Calculated properties

monoclinic CaGeOsO₅ (space group #15) by DFT-PBEsol => calculated band gap Eg 0.00 eV
monoclinic K₃NiMn₂O₆ (space group #12) by r2SCAN+U+rVV10 => highest magnetic moment on any atom 3.32 μ_B, saturation magnetic polarisation Js 0.00 T, E(lowest non-FM order) − E(FM) -25 meV per magnetic atom
Ca2CuO2Cl2 (space group I4/mmm), element: Cu by PBEsol+U+V => mean linear-response U 10.16 eV, mean linear-response V (metal–ligand) 0.86 eV, d character of the VBM (PBEsol+U+V) 8 %
tetragonal Fe₅RhSi₂ (space group #115) by DFT (r2SCAN) => average volume per atom 11.6 Å^3/atom
monoclinic MnOF₂ (space group #9) by r2SCAN+U => magnetization M 0.00 Bohr magnetons per atom
orthorhombic HfMoSi (space group #62) by DFT (r2SCAN) => magnetization M 0.00 Bohr magnetons per atom
triclinic K₂Mn₃V₈O₁₇ (space group #1) by r2SCAN+U (remark: the magnetic order is undecided) => magnetization M 0.00 Bohr magnetons per atom
trigonal Zr₂CH (space group #156) by DFT-PBE => highest magnetic moment on any atom 0.07 μ_B, saturation magnetic polarisation Js 0.10 T, Fermi-level spin polarization magnitude 46 %, E(lowest non-FM order) − E(FM) 7 meV per magnetic atom
Sc3PtO (space group Pm-3m) by DFT-PBE => D_calc 7.06 g/cm^3, signed distance to the hull of all other phases (positive above) 50 meV atom⁻¹, atomization energy per atom 5.92 eV/atom, DOS at the Fermi level 1.28 per eV per atom
orthorhombic NaBiTi₂O₆ (space group #38) by r2SCAN+rVV10 => magnetization M 0.00 Bohr magnetons per atom
orthorhombic Ti₄MoSi₂B (space group #69) by DFT (r2SCAN) => D_calc 5.16 g/cm^3, signed distance to the hull of all other phases (positive above) 38 meV atom⁻¹, atomization energy per atom 5.71 eV/atom, DOS at the Fermi level 0.57 per eV per atom
cubic Ba₂AuP (space group #227) by DFT (r2SCAN) => magnetization M 0.00 Bohr magnetons per atom
trigonal Zr₂N₂S (space group #164) by DFT-PBE => average volume per atom 14.7 Å^3/atom [observed: volume = 14.43 Å³/atom (diffraction)]
rhombohedral RbAuF₂ (space group #166) by DFT (r2SCAN) => heat of formation -1.83 eV/atom
trigonal ZrTe₃I₂O₁₈ (space group #147) by DFT (r2SCAN) => heat of formation -0.95 eV/atom
triclinic VIBr₂ (space group #2), bands: r2scan by DFT (r2SCAN) => bandwidth W of the frontier d manifold 0.69 eV, magnitude of the largest tight-binding hopping matrix element of the frontier d bands 0.126 eV, dimensionality of the network of ions linked by large transfer integrals 2, energy spread of the frontier d-orbital levels 0.08 eV
CaCd2P2 (space group P-3m1) by DFT-PBE => magnetization M 0.00 Bohr magnetons per atom
tetragonal FeO (space group #109) by r2SCAN+U => calculated minimum vertical gap between the valence and conduction bands 1.52 eV
CoTl8O (space group P4/nmm) by DFT (r2SCAN) => D_calc 10.59 g/cm^3, signed distance to the hull of all other phases (positive above) 102 meV atom⁻¹, atomization energy per atom 2.56 eV/atom, DOS at the Fermi level 0.39 per eV per atom
orthorhombic Na₃Be₂Ge₃As (space group #63) by r2SCAN+rVV10 => average volume per atom 20.2 Å^3/atom
rhombohedral Pb₂MgTeO₆ (space group #148) by r2SCANh => calculated band gap Eg 4.17 eV
BaClF (space group Pnma) by DD-r2SCANH with spin-orbit coupling => calculated band gap Eg 8.98 eV
orthorhombic ZnGaAsTe (space group #31), start: r²SCAN by G₀W₀@r2SCAN => G0W0-corrected r2SCAN minimum direct band gap 1.68 eV, Eg,dir − Eg (G0W0 on r2SCAN) 0.00 eV
hexagonal Sr₃AgAu₂Sb₃ (space group #194) by DFT (r2SCAN) => heat of formation -0.97 eV/atom
tetragonal La₂CrRhO₆ (space group #87) by DFT-PBE => calculated band gap Eg 0.00 eV
rhombohedral ScTi₂B₂N₂ (space group #166) by DFT-PBE => heat of formation -1.46 eV/atom
tetragonal Ba₂ReTcO₆ (space group #123) by DFT (r2SCAN) => heat of formation -2.36 eV/atom
triclinic Li₉V₁₅O₃₂ (space group #2) by r2SCAN+U => D_calc 3.94 g/cm^3, signed distance to the hull of all other phases (positive above) 30 meV atom⁻¹
monoclinic Mg₂I₂O₉ (space group #8) by DFT (r2SCAN) => D_calc 4.62 g/cm^3, signed distance to the hull of all other phases (positive above) 168 meV atom⁻¹, atomization energy per atom 3.41 eV/atom
rhombohedral Li₂HfN₂ (space group #166) by DFT (r2SCAN) => heat of formation -0.99 eV/atom
rhombohedral Ca₂Sn₂P₃ (space group #166) by DFT (r2SCAN) => average volume per atom 24.6 Å^3/atom
cubic NdMg₂ (space group #227) by DFT-PBE => D_calc 3.92 g/cm^3, signed distance to the hull of all other phases (positive above) 15 meV atom⁻¹, DOS at the Fermi level 1.07 per eV per atom